[optB88-vdW] La2RhC (space group Immm): volume = 26.0 Å³/atom
[DFT (r2SCAN)] Ba2AuAl7 (space group P-4m2): volume = 23.3 Å³/atom
[MACE-MPA-0 (machine-learned potential)] GdIr3Pt2 (space group P6/mmm): volume = 17.9 Å³/atom
[DFT (r2SCAN)] ordered VSi0.75Ge0.25 (space group R3): volume = 13.4 Å³/atom
[DFT (PBEsol)] RbSnAs (space group P3m1): volume = 33.0 Å³/atom
[r2SCAN+D3(BJ)] Ti2PtS4Se2 (space group P3m1): volume = 20.1 Å³/atom
[rigid-ion Morse (force field)] Mg2SiO4 (space group I-42d): volume = 11.6 Å³/atom [observed: Mg2SiO4 (Pnma): volume = 10.33 Å³/atom (298 K, diffraction)]
[DFT (PBEsol)] Cs2BaCaZnSe4 (space group Cm), +3% biaxial strain in the (010) plane: volume = 36.5 Å³/atom
[OFR2] CrB-type YSi (space group Cmcm), -1.6% uniaxial strain along [100]: volume = 21.1 Å³/atom
[PET-OMAD-S+D3(BJ) (machine-learned potential)] Li2HgBr4 (space group I-42m): volume = 26.0 Å³/atom
[DFT (PBEsol)] Nb3Mo (space group P4/mmm): volume = 16.8 Å³/atom
[DFT (PBEsol)] In3Te (space group R-3m): volume = 28.4 Å³/atom
[DFT (PBEsol)] Lu5YO9 (space group P3m1): volume = 12.6 Å³/atom
[SCAN0] Mg2SnSiP4 (space group I-4): volume = 22.4 Å³/atom
[EAM (force field)] TaW4 (space group R-3m): volume = 16.2 Å³/atom
[DFT (PBEsol)] chalcopyrite ZnGeP2 (space group I-42d): volume = 19.7 Å³/atom [observed: volume = 20.05 Å³/atom (diffraction)]
[SevenNet-0 (machine-learned potential)] SrSi2 (space group P4/nmm): volume = 23.1 Å³/atom [observed: SrSi2 (P4332): volume = 23.04 Å³/atom (diffraction)]
[TPSS] Hf2MoSb (space group P4/mmm): volume = 19.6 Å³/atom
[PET-OMAD-S (machine-learned potential)] ordered ScSi0.5Ge0.5 (space group Pm): volume = 18.1 Å³/atom
[optB88-vdW] Ba2SnO4 (space group Fddd): volume = 20.2 Å³/atom [observed: Ba2SnO4 (I4/mmm): volume = 16.17 Å³/atom (diffraction)]
[optPBE-vdW] Ga2GeTe (space group I-42d), +2% biaxial strain in the (001) plane: volume = 28.7 Å³/atom
[DFT (PBEsol)] WZnAl2 (space group Fmmm) (remark: doubtful: it relaxed to a cell whose proportions differ from the given one's by over 8%): volume = 14.5 Å³/atom
[DFT (r2SCAN)] zinc-blende GaSb (space group F-43m): volume = 28.8 Å³/atom
[SevenNet-0 (machine-learned potential)] PdNiAuIn (space group Pmmm), -1% biaxial strain in the (001) plane (remark: doubtful: it relaxed to a cell whose proportions differ from the given one's by over 8%): volume = 16.0 Å³/atom